Calculated properties

NaAsSe2 (Cc) / r²SCAN+rVV10 / net spin moment: 0.00 Bohr magnetons per atom
ordered Mg2.5Hg0.5Pd2Pt (P4mm) / r2SCAN / net spin moment: 0.00 Bohr magnetons per atom
fourfold-coordinated vacancy adjacent to one Ti dopant in polar HfO2 at Δμ(O) = −3 eV / VASP (PBEsol, Makov-Payne) / relaxation energy for the first trapped electron: 1.01 eV / vertical trap depth of the first electron: 2.88 eV
Y2SrS4 (Fd-3m), H_i / the study of a defect (r²SCAN, against HSE06's band edges) / E_f(defect) at EF = (EV + EC)/2 for the most favorable chemical potentials: 1.43 eV
Th2Zr3Pt3 (Cmcm) / r2SCAN / formation energy: -0.87 eV atom⁻¹
CuDySi (P63/mmc) / r2SCAN / cell volume per atom: 18.4 Å³/atom; vs experimental value: volume 18.40 Å³/atom (diffraction)
NiMgTb (Cmcm) / r2SCAN / cell volume per atom: 21.1 Å³/atom
Al2CO (P-4m2) / HSE06+D3 / net spin moment: 0.00 Bohr magnetons per atom
BiAgBa (P63/mmc), (10-11) slab / r2SCAN / ionization potential: 2.71 eV
CuPd3NiBa5 (Cmc21) / r2SCAN / net spin moment: 0.00 Bohr magnetons per atom
Tl2SiSe3 (P-1) / r2SCAN / electronic part of the relative permittivity at the r²SCAN level: 7.51
Ba3LaBi2 (Immm) / PBE / calculated density: 6.24 g/cm^3 / energy relative to competing phases: 74 meV atom⁻¹ / E_coh per atom: 3.24 eV atom⁻¹ / Fermi-level density of states: 1.02 per eV per atom